First-principles data

compound	symmetry	case	functional	remark	result	measured
LiMg2Ag	Fm-3m, #225	-	DFT-PBE	-	ρ 3.643 g/cm3; average nearest-neighbour interatomic distance 2.892 Å; length of lattice vector a 6.679 Å; mean Ag-site bond distance (CN = 8) 2.892 Å	-
Co7Cu3	P3m1, #156	-	DFT-PBE	-	ρ 8.926 g/cm3; average nearest-neighbour interatomic distance 2.459 Å; length of lattice vector a 2.501 Å; unit-cell parameter c 20.72 Å; mean Cu-site bond distance (CN = 12) 2.538 Å	-
GeSc2Se2Te2	P1	-	DFT-PBEsol	-	ρ 5.396 g/cm3; average nearest-neighbour interatomic distance 2.702 Å; length of lattice vector a 6.775 Å; b lattice parameter 6.853 Å; unit-cell parameter c 8.035 Å	-
ordered Mo0.5W0.5S2	P-3m1, #164	-	PBE+D3(BJ)	-	ρ 6.517 g/cm3; average nearest-neighbour interatomic distance 2.403 Å; length of lattice vector a 3.151 Å; unit-cell parameter c 24.19 Å; mean W-site bond distance (CN = 6) 2.407 Å	-
FeTiO3	R3c	-	DFT-PBEsol	-	ρ 5.040 g/cm3; average nearest-neighbour interatomic distance 1.926 Å; length of lattice vector a 5.016 Å; unit-cell parameter c 13.76 Å; mean Fe-site bond distance (CN = 6) 2.048 Å	density = 4.9 g/cm³ (wangdaodeite (LiNbO3 type)), a = 5.123, c = 13.76 Å (powder diffraction)
Sr2PbHfO6	Fm-3m	-	DFT-r2SCAN	-	ρ 7.547 g/cm3; average nearest-neighbour interatomic distance 2.230 Å; length of lattice vector a 8.331 Å; mean Hf-site bond distance (CN = 6) 2.040 Å	-
NaBCl4	Cmcm, #63	-	DFT-PBEsol	-	ρ 2.013 g/cm3; average nearest-neighbour interatomic distance 2.024 Å; length of lattice vector a 8.839 Å; b lattice parameter 7.137 Å; unit-cell parameter c 9.186 Å; avg. 1NN shell distance (Cl site) 1.854 Å	-
HfWO5	C2/m, #12	Cm order with 86% unlike pairs	DFT-PBEsol	-	ρ 7.473 g/cm3; average nearest-neighbour interatomic distance 1.892 Å; length of lattice vector a 7.721 Å; b lattice parameter 7.775 Å; unit-cell parameter c 6.833 Å; lattice angle β of the conventional cell 106.6 °	-
Ti2TaMoAl12	P4/mmm	-	DFT-PBEsol	-	ρ 4.712 g/cm3; average nearest-neighbour interatomic distance 2.689 Å; length of lattice vector a 3.803 Å; unit-cell parameter c 16.98 Å; mean Ta-site bond distance (CN = 12) 2.809 Å	-
PbGe	P6_3/mmc, #194	-	DFT-PBEsol	-	ρ 9.129 g/cm3; average nearest-neighbour interatomic distance 2.971 Å; length of lattice vector a 3.883 Å; unit-cell parameter c 7.797 Å; minimum nearest-neighbour distance for Pb 2.971 Å	-
nickel dichloride	P4_2nm, #102	-	DFT (LDA)	-	ρ 4.298 g/cm3; average nearest-neighbour interatomic distance 2.264 Å; length of lattice vector a 5.418 Å; unit-cell parameter c 3.411 Å; mean Ni-site bond distance (CN = 6) 2.290 Å	NiCl2 (R-3m): density = 3.55 g/cm³
SiGe2Sb4	P21/m	-	DFT-PBEsol	-	ρ 4.911 g/cm3; average nearest-neighbour interatomic distance 2.673 Å; length of lattice vector a 10.84 Å; b lattice parameter 4.079 Å; unit-cell parameter c 11.04 Å; lattice angle β of the conventional cell 113.8 °	-
In6PtGe2O9	Fm-3m, #225	+0.5% biaxial strain in the (001) plane	DFT-PBE	-	ρ 7.259 g/cm3; average nearest-neighbour interatomic distance 2.056 Å; smallest first-neighbour distance of oxygen 1.782 Å; largest O–ligand distance in the first coordination shell 2.652 Å; relative change in the (001) interplanar spacing -0.577 %	-
AuYS2	P3m1, #156	-	DFT-PBEsol	-	ρ 6.213 g/cm3; average nearest-neighbour interatomic distance 2.565 Å; length of lattice vector a 4.390 Å; unit-cell parameter c 5.605 Å; mean Y-site bond distance (CN = 4) 2.613 Å	-
As4SeS	P3m1	-	rev-vdW-DF2	-	ρ 5.298 g/cm3; average nearest-neighbour interatomic distance 2.585 Å; length of lattice vector a 3.704 Å; unit-cell parameter c 21.67 Å; avg. 1NN shell distance (As site) 2.760 Å	-
In3Ga4N2As5	R3m, #160	-	DFT-r2SCAN	-	ρ 5.653 g/cm3; average nearest-neighbour interatomic distance 2.300 Å; length of lattice vector a 3.921 Å; unit-cell parameter c 67.92 Å; mean N-site bond distance (CN = 4) 2.230 Å	-
LiZnH2	P4/mmm	-	DFT-r2SCAN	-	ρ 3.411 g/cm3; average nearest-neighbour interatomic distance 1.909 Å; length of lattice vector a 3.570 Å; unit-cell parameter c 2.839 Å; mean Li-site bond distance (CN = 8) 2.281 Å	-
BaPbNb2O6	P4/mmm, #123	P4/mmm order with 67% unlike pairs	DFT-r2SCAN	-	ρ 7.664 g/cm3; average nearest-neighbour interatomic distance 2.206 Å	-
CuSiP2	I-42d, #122	-	DFT-PBE	-	ρ 3.494 g/cm3; average nearest-neighbour interatomic distance 2.280 Å; length of lattice vector a 5.317 Å; unit-cell parameter c 10.33 Å; mean Si-site bond distance (CN = 4) 2.280 Å	-
GaYBN3	P3m1, #156	-	DFT-PBE	-	ρ 4.912 g/cm3; average nearest-neighbour interatomic distance 1.821 Å; length of lattice vector a 3.229 Å; unit-cell parameter c 15.83 Å; mean Y-site bond distance (CN = 4) 2.167 Å	-
elemental selenium	P3_121, #152	-	PBE+D3(BJ)	-	ρ 5.365 g/cm3; average nearest-neighbour interatomic distance 2.444 Å; length of lattice vector a 4.061 Å; unit-cell parameter c 5.134 Å; minimum nearest-neighbour distance for Se 2.444 Å	density = 4.8 g/cm³ (hexagonal, 300 K), a = 4.364 Å (300 K)
MoFeB8	C2/m	-	DFT-PBE	-	ρ 4.968 g/cm3; average nearest-neighbour interatomic distance 1.808 Å; length of lattice vector a 7.361 Å; b lattice parameter 3.006 Å; unit-cell parameter c 7.277 Å; lattice angle β of the conventional cell 98.43 °	-
elemental sulfur	C2/m, #12	-	DFT-PBE	-	ρ 2.672 g/cm3; b lattice parameter 3.566 Å	S (S8 molecular solid, Fddd): density = 2.07 g/cm³ (298 K)
MnFe	Pm-3m, #221	-	DFT (LDA)	-	ρ 8.928 g/cm3; average nearest-neighbour interatomic distance 2.374 Å; length of lattice vector a 2.742 Å; mean Mn-site bond distance (CN = 8) 2.374 Å	-
Ga2CO	P3m1, #156	-	DFT-PBEsol	-	ρ 5.639 g/cm3; average nearest-neighbour interatomic distance 1.969 Å; length of lattice vector a 3.301 Å; unit-cell parameter c 5.224 Å; mean Ga-site bond distance (CN = 4) 2.006 Å	-
WNbS3Te	P3m1	-	PBE+D3(BJ)	-	ρ 7.142 g/cm3; average nearest-neighbour interatomic distance 2.490 Å; length of lattice vector a 3.312 Å; unit-cell parameter c 12.25 Å; mean Nb-site bond distance (CN = 6) 2.466 Å	-
HfGe2SiO8	C2/m, #12	-	DFT (LDA)	-	ρ 7.024 g/cm3; average nearest-neighbour interatomic distance 1.831 Å; length of lattice vector a 8.697 Å; b lattice parameter 5.877 Å; unit-cell parameter c 4.441 Å; lattice angle β of the conventional cell 91.69 °	-
ordered In0.5Ga0.25Al0.25P	P3m1, #156	-	DFT-PBE	-	ρ 3.965 g/cm3; average nearest-neighbour interatomic distance 2.449 Å; length of lattice vector a 4.040 Å; unit-cell parameter c 13.34 Å; mean P-site bond distance (CN = 4) 2.485 Å	-
ordered GeSe0.2Te0.8	R3m, #160	-	DFT-PBEsol	-	ρ 5.428 g/cm3; average nearest-neighbour interatomic distance 2.689 Å; length of lattice vector a 4.978 Å; unit-cell parameter c 40.73 Å; mean Ge-site bond distance (CN = 4) 2.828 Å	-
In2GaN3	P3m1	-	DFT-r2SCAN	-	ρ 6.662 g/cm3; average nearest-neighbour interatomic distance 2.057 Å; length of lattice vector a 3.414 Å; unit-cell parameter c 16.85 Å; mean N-site bond distance (CN = 4) 2.098 Å	-
Nb4WCN4	R3m, #160	-	DFT-PBE	-	ρ 9.556 g/cm3; average nearest-neighbour interatomic distance 2.180 Å; length of lattice vector a 3.140 Å; unit-cell parameter c 38.06 Å; mean W-site bond distance (CN = 6) 2.172 Å	-
Fe2Co	I4/mmm, #139	-	DFT-PBEsol	not the ground state	ρ 9.044 g/cm3; average nearest-neighbour interatomic distance 2.429 Å; length of lattice vector a 2.429 Å; unit-cell parameter c 10.62 Å; mean Co-site bond distance (CN = 12) 2.432 Å	-